When tetragonal LiBaNbSe4 (lithium barium niobium selenide) (space group I-4) is calculated with r2SCANh, the computed smallest valence-to-conduction band separation at the same k-point is 2.06 eV, the density is 4.29 g/cc and the energy above the convex hull of competing phases is 16 meV atom⁻¹. When Lu2Mn2FeGaSi4 (space group P4/mnc) is calculated with r2SCAN, the cell volume per atom is 15 A^3/atom. We ran HSE06 on orthorhombic sodium aurate (space group Pmmm) and found that its computed smallest valence-to-conduction band separation at the same k-point is 3.09 eV. When orthorhombic Os4Be2Si3 (osmium beryllium silicide) (space group Cmmm) is calculated with LDA, the density is 13.77 g/cc and the density of states at the Fermi level is 0.36 per eV per atom. When Ac4Mn (space group P-3m1) is calculated with r2SCAN, the ΔH_f is 0.1 eV atom⁻¹. When trigonal Ni-Zn-Ga-Bi compound Ni2ZnGa2Bi (space group P-3m1) is calculated with PBE, the ΔH_f is -0.3 eV atom⁻¹. When monoclinic Tl3SnCl5 (thallium tin chloride) (space group C2/m) is calculated with HSE06, the computed band-gap energy is 3.0 eV. When rhombohedral TlIBr2 (space group R-3m) is calculated with HSE06, the computed band-gap energy is 2.3 eV. We ran r2SCAN+rVV10 on monoclinic HfZrBr4F2 (space group P2/m) and found that its ΔH_f is -2.3 eV atom⁻¹. We ran PBE0 on tetragonal CsPb2F5 (cesium lead fluoride) (space group I-4m2) and found that its computed smallest valence-to-conduction band separation at the same k-point is 5.77 eV, its density is 5.99 g/cc and its energy above the convex hull of competing phases is 67 meV atom⁻¹. When tetragonal Ba2La3Cu4O10 (barium lanthanum copper oxide) (space group I4mm) is calculated with r2SCAN, the density is 6.43 g/cc, the energy above the convex hull of competing phases is 15 meV atom⁻¹, the cohesive energy per atom is 5.52 eV atom⁻¹ and the density of states at the Fermi level is 0.26 per eV per atom. When rhombohedral MgB2N2 (space group R-3m) is calculated with r2SCAN, the cell volume per atom is 7 A^3/atom. When tetragonal Ti-Nb-Mo compound TiNbMo (space group I4mm) is calculated with r2SCAN, the cell volume per atom is 17 A^3/atom. When orthorhombic TiICl2 (space group Cmcm) is calculated with r2SCAN linear response, the energy width of the spin-wave dispersion from a linear-response (LR) calculation is 424 meV, the Weiss temperature from linear-response exchange parameters is -376 K, the magnon velocity v_m calculated by the linear-response method is 193.7 km s⁻¹ and the mean-field Néel temperature T_N from linear-response theory is 495 K. We ran r2SCAN on U4MoSi3 (space group I4/mcm) and found that its density is 12.02 g/cc, its cohesive energy per atom is 5.55 eV atom⁻¹ and its density of states at the Fermi level is 0.94 per eV per atom. When rhombohedral Cr2SbAsO6 (space group R3) is calculated with r2SCAN, the cell volume per atom is 14 A^3/atom. When tetragonal Cu2MgScSe4 (copper magnesium scandium selenide) (space group I-42m) is calculated with PBE, the magnetic moment is 0.0 μB/atom. We ran r2SCAN on monoclinic silicon pyrophosphate (space group P2_1/c) and found that its cell volume per atom is 9 A^3/atom. In the lab, SiP2O7 (P63) shows a volume of 11.48 Å³/atom (diffraction). When BaAu2(CN)4 (space group I4/mmm) is calculated with r2SCAN, the density is 4.84 g/cc, the energy above the convex hull of competing phases is 206 meV atom⁻¹ and the cohesive energy per atom is 5.46 eV atom⁻¹. When monoclinic Li3AuC4 (lithium gold carbide) (space group C2/m) is calculated with G0W0 with the Bethe-Salpeter equation (from r2SCAN) (remark: estimated for the indirect exciton, with the direct one at 4.21 eV), the computed optical gap E_opt from G_0W_0 plus the Bethe-Salpeter equation is 3.72 eV. We ran r2SCAN linear response, mean field on orthorhombic BaFe2OSe2 (space group Pmmn) (transition: Néel) and found that its mean-field Néel temperature T_N from linear-response theory is 746 K. We ran r2SCAN on orthorhombic Lu-Hf-Ir-Sn compound LuHf2Ir3Sn3 (space group Imm2) and found that its ΔH_f is -0.8 eV atom⁻¹. When hexagonal Ti-Fe-Al compound Ti2Fe3Al2 (space group P6/mmm) is calculated with PBE, the maximum local magnetic moment is 1.49 Bohr magnetons, the saturation magnetization is 0.23 T and the unsigned degree of spin polarisation at E_F is 18 %. When KCu2O2 (space group Cmcm) is calculated with r2SCAN, the ΔH_f is -1.0 eV atom⁻¹.